Computed values

* B1 TiC, (100)-oriented surface: r²SCAN surface energy γ 1.8 J/m^2; vs experimental value: TiC (Fm-3m): mean surface energy 1.19 J/m² (polycrystal)
* SrMn₇O₁₂ (strontium manganese oxide) (Im3̄): r2SCAN+U maximum local magnetic moment 3.46 μ_B, magnetisation μ0M 1.54 T, absolute spin polarisation at the Fermi level 100 %, energy of the lowest non-ferromagnetic order relative to the ferromagnetic state 23 meV per magnetic atom
* RuSi₄P₄ (P1): r2SCAN+rVV10 net spin moment 0.0 μ_B/atom
* AgIn2AsSe2 (I-4m2): HSE06 calculated min. direct gap 0.54 eV, calculated E_gap with SO coupling 0.45 eV
* K₃AlO₃ (potassium aluminum oxide) (C2/m), (111̄)-oriented surface: r²SCAN surface energy γ 0.4 J/m^2
* BaSbO₂I (Cmcm): r²SCAN density 5.58 g/cc, decomposition energy ΔEd (compound minus competing phases) -50 meV per atom, cohesive energy per atom 4.37 eV atom⁻¹
* CeNiBiH₂ (cerium nickel bismuth hydride) (P6₃/mmc): r²SCAN volume per atom 15 A^3/atom
* NbCrGe (niobium chromium germanide) (P6̄2m): r²SCAN density 7.75 g/cc, decomposition energy ΔEd (compound minus competing phases) 13 meV per atom, cohesive energy per atom 4.90 eV atom⁻¹, density of states at the Fermi energy 0.76 per eV per atom
* NaOCN (R3m): r²SCAN heat of formation -1.0 eV atom⁻¹; vs experimental value: formation enthalpy -405 kJ/mol (298.15 K, critically evaluated thermochemical data)
* La3CoSi2 (Pnma): r2SCAN+DMFT at 600 K with a fixed double counting, paramagnetic paramagnetic DMFT band gap 0.0 eV, m*/m_band (DMFT) 1.10, Sommerfeld constant per formula unit calculated within DMFT 6.6 mJ/(mol K²), DMFT local moment μ_loc (instantaneous) 1.427 μ_B, long-time local moment from DMFT 0.12 μ_B
* V₃MoO₆ (vanadium molybdenum oxide) (R3): r2SCAN+U+rVV10 density 5.44 g/cc, decomposition energy ΔEd (compound minus competing phases) 14 meV per atom
* SrGa2O4 (C2): r²SCAN high-frequency dielectric constant ε∞ (r2SCAN) 3.18
* Li₂RuO₃ (lithium ruthenium oxide) (C2/m): r2SCAN+DMFT at 600 K, paramagnetic highest DMFT-calculated instantaneous local moment along the quantization axis 1.59 μ_B, largest PM-state long-lived site magnetic moment along one axis calculated with DMFT 0.62 μ_B, paramagnetic DFT+DMFT gap 0.0 eV; vs experimental value: Li2RuO3 (monoclinic dimerized honeycomb (valence bond crystal), P21/m): band gap 0.11 eV (single crystal, 300 K, infrared reflectance with Tauc-Lorentz fit)
* ScSe₅ (scandium selenide) (Cmcm): r²SCAN density 4.52 g/cc, decomposition energy ΔEd (compound minus competing phases) 130 meV per atom, cohesive energy per atom 3.47 eV atom⁻¹, density of states at the Fermi energy 0.23 per eV per atom
* SrSiN₂ (P2₁/c): r2SCAN+rVV10 compression modulus 114 GPa
* YSb₃S₆ (P2₁/m): GW (G0W0@HSE06) calculated band gap Eg 2.0 eV
* Cu₃AsSe₄ (Pmn2₁): r²SCAN density 5.66 g/cc, decomposition energy ΔEd (compound minus competing phases) 7 meV per atom, cohesive energy per atom 3.27 eV atom⁻¹, density of states at the Fermi energy 0.19 per eV per atom; vs experimental value: Cu3AsSe4 (sphalerite): density 5.61 g/cm³ (experimental)
* ordered AlSb₀.₂₅As₀.₇₅ (P4̄3m): r2SCAN+rVV10 net spin moment 0.0 μ_B/atom
* MgCoF₆ (magnesium cobalt fluoride) (R3̄m), no spin: r2SCAN+U density 4.04 g/cc, density of states at the Fermi energy 0.682 per eV per atom
* Ba2CaP2 (P21/c): r2SCAN+rVV10 net spin moment 0.0 μ_B/atom
* Rb₂Sb₄S₇ (P1̄), (101̄)-oriented surface: r2SCAN+rVV10 VBM depth below vacuum 4.6 eV
* TaMnAl intermetallic (Imma): r²SCAN maximum local magnetic moment 2.92 μ_B, magnetisation μ0M 0.00 T, absolute spin polarisation at the Fermi level 0.00 %, energy of the lowest non-ferromagnetic order relative to the ferromagnetic state -139 meV per magnetic atom
* FePd₁₂Sn₃ intermetallic (P4/mmm): r²SCAN density 11.22 g/cc, decomposition energy ΔEd (compound minus competing phases) 14 meV per atom, cohesive energy per atom 4.38 eV atom⁻¹, density of states at the Fermi energy 0.42 per eV per atom
* Ti₂GaC MAX phase (P6₃/mmc): r²SCAN compression modulus 151 GPa